Calculated properties

Compound & Space group & Case & measured & Functional & Remark & net magnetization [μB per atom] \\
\hline
B2 FeCo (110) surface & - & 6.0 Å film & - & DFT (r2SCAN) & - & 2.3 \\
rhombohedral CuNi2Co2 (10-11) surface & R-3m, No. 166 & 6.4 Å film & - & DFT (PBEsol) & - & 1.0 \\
monoclinic chromium(III) chloride & - & sheet, 1 layer & - & HSE03 & - & 0.8 \\
orthorhombic Ni3Fe2 (001) surface & Immm, No. 71 & 19.0 Å film & - & DFT-LDA & - & 1.5 \\
NiGa2S4 & P-3m1 & - & - & vdW-DF-cx & doubtful: the smearing may have much effect on the result & 0.2 \\
orthorhombic FeNi (100) surface & Pmmn, No. 59 & 3.8 Å film & - & DFT (PBEsol) & - & 1.8 \\
orthorhombic Mn2AsPO8 & Amm2, No. 38 & - & - & DFT-LDA & - & 0.7 \\
Ni (nickel) & - & (0001) film, about 12 Å thick, with Cu for the outermost Ni & - & DFT (PBEsol) & - & 0.3 \\
rhombohedral CrNaSe2 (11-20) surface & R-3m, No. 166 & 5.5 Å film & - & DFT-LDA & - & 0.8 \\
fcc cobalt (111) surface & - & 10.0 Å film & - & WC & - & 1.7 \\
trigonal MnZnTe2 & P312, No. 149 & - & - & DFT-LDA & not the ground state & 1.1 \\
monoclinic CuMgClBr3 & Cm, No. 8 & sheet, 2 layers & - & r2SCAN+rVV10 & - & 0.2 \\
L12 Ni3Cu (111) surface & - & 6.0 Å film & - & DFT (r2SCAN) & doubtful & 0.6 \\
trigonal PtCoFe (11-20) surface & P3m1, No. 156 & 4.0 Å film & - & DFT (PBEsol) & - & 1.7 \\
monoclinic Ni6Co (100) surface & C2/m, No. 12 & 5.0 Å film & - & DFT (r2SCAN) & - & 0.9 \\
MnFe2Ni3 & P2/m & (001) surface, 6.1 Å film & - & DFT (PBEsol) & - & 1.7 \\
monoclinic WVO4 & Pc, No. 7 & - & - & WC & - & 0.2 \\
tetragonal Mn2LaSi2 & I4/mmm, No. 139 & - & net moment = 0.688 μB/atom (give or take 0.08, the ferromagnetic component of a canted order, at 3 K, by neutron diffraction, on a powder) & DFT (PBE) & - & 0.7 \\
InVSe4 & P2/m & sheet, 1 layer & - & PBE+D3(BJ) & - & 0.1 \\
Fe & Fd-3m & (001) surface, 7.7 Å film & - & DFT (PBE) & - & 2.5 \\
cubic AlCuCo (110) surface & F-43m, No. 216 & 5.8 Å film & - & WC & - & 0.2 \\
orthorhombic CoFeB (110) surface & Fmmm, No. 69 & 5.3 Å film & - & DFT (PBEsol) & - & 1.1 \\
MnP & - & (100) film, about 8 Å thick, with B for the outermost P & - & DFT (PBE) & - & 0.8 \\
tetragonal SnZnCo2 (110) surface & P4/mmm, No. 123 & 4.3 Å film & - & DFT (PBEsol) & - & 0.7 \\